Computed values

Mn11Cr12B6 [#225] by DFT (PBE) → magnetization M 0.0 μB per atom
Ta2S5 [Cmmm] by vdW-DF → cell volume per atom 26 Å3/atom
Ge2SbAsTe5 [#156], ε_biax = +1.5% in the (0001) plane, all other strains zero by rev-vdW-DF2 (remark: doubtful: the gap is so narrow that the bands may be inverted) → directionally averaged hole effective mass (harmonic mean) 0.065 m_e
ordered In0.5Al0.5N [#156] by AM05 → electron band mass 0.14 m_e
Ga2NAs [#160], under uniaxial strain of +0.75% in the [1-100] direction by DFT (PBE) → DOS within ~0.2 eV of EF 0.137 states/eV per atom, strain energy 0.350 meV/atom, uniaxial normal stress (compression negative) 0.753 GPa
SrK2H2Br2 [#123], at the lattice parameters of K2CaH2Br2 by PBE+D3 → directionally averaged hole effective mass (harmonic mean) 1.027 m_e
delafossite copper indium oxide [#166], -1% biaxial strain parallel to (0001) by DFT (PBEsol) → lowest q = 0 optical phonon frequency ν_opt (minus sign if imaginary) 125.1 cm^-1
ordered Cd0.75Zn0.25S0.5Se0.5 [#6] by DFT (PBE) → directionally averaged hole effective mass (harmonic mean) 0.247 m_e
Ti2Si3C5 [#160], ε_biax = +3% in the (0001) plane, all other strains zero by DFT (PBE) → mean nearest-neighbour distance 1.962 angstrom, shortest bond length from C to its first coordination sphere 1.914 angstrom, longest C bond length in the first coordination shell 2.107 angstrom
ordered W3Ga0.5Al0.5 [#200] by PET-MAD-S 1.6 (machine-learned potential) → cell volume per atom 15 Å3/atom
CdMgSn2O6 [R3], +2.4% biaxial strain in the (11-20) plane by HSE06 hybrid DFT → theoretical band gap Eg 3.0 eV
antiperovskite PbCa3O by MACE-MPA-0 (machine-learned potential) → isotropic shear modulus μ (Hill approximation) 40.09 GPa, VRH Young's modulus 96.24 GPa, C11 94.77 GPa, C12 32.85 GPa, C44 47.67 GPa, νH 0.200
silicon tetrahydride (SiH4) [#63] by DFT (PBEsol) → DOS within ~0.2 eV of EF 0.126 states/eV per atom
SnHgCu2S4 [#31] by r2SCAN meta-GGA → theoretical band gap Eg 0.0 eV [experiment: SnHgCu2S4 (I-42m): band gap 0.83 eV (powder, UV/Vis/NIR diffuse reflectance)]
Ba2SbVO6 [#38], at the lattice parameters of Pb2SbVO6 by HSE06 hybrid DFT → theoretical minimum direct band gap 3.044 eV
MoTiS4 [#187] by DFT-LDA → cell volume per atom 17 Å3/atom
ordered LiTa0.5Nb0.5O3 [#5], -1% biaxial strain parallel to (100) by DFT (PBEsol) → electron band mass 1.46 m_e
cubic lanthanum cobaltate, external pressure of 7.5 GPa by r2SCAN meta-GGA → DOS within ~0.2 eV of EF 0.791 states/eV per atom, spin polarisation of the electronic states near the Fermi level -80.53 %
elemental silicon (Si) [#206] by PET-OMAD-S (machine-learned potential) → isotropic shear modulus μ (Hill approximation) 38.79 GPa, VRH Young's modulus 101.0 GPa, energy relative to the Cmcm phase 23.05 meV/atom, νH 0.302, theoretical Vickers hardness (Hv, empirical model) 5.858 GPa, polycrystalline longitudinal elastic wave velocity vl 7.253 km/s [experiment: Si (Fd-3m): shear modulus 66.5 GPa, microindentation hardness 1150 kgf/mm², or 11.28 GPa, longitudinal speed of sound 8.99 km/s (single crystal); Si (diamond, Fd-3m): Young's modulus 160 GPa; Si (phase not stated): Poisson's ratio 0.22 (single crystal, listed for {111} silicon)]
cubic perovskite BiAlO3 [#221] by r2SCAN meta-GGA → ΔEf -2.2 eV per atom
MgZn2O3 [P3m1] by MACE-MPA-0 (machine-learned potential) → cell volume per atom 12 Å3/atom
ordered AlP0.5As0.5 [#160], under uniaxial strain of -3% in the [0001] direction by DFT (PBEsol) → average strain perpendicular to the loading direction 0.683 %
InSc3O6 [Cm], +1.2% biaxial strain in the (010) plane by DFT (PBE) → longest O bond length in the first coordination shell 2.447 angstrom, strain perpendicular to the (010) plane -0.696 %
ordered InGa0.5Al0.5O3 [#8] by DFT-LDA → directionally averaged hole effective mass (harmonic mean) 3.071 m_e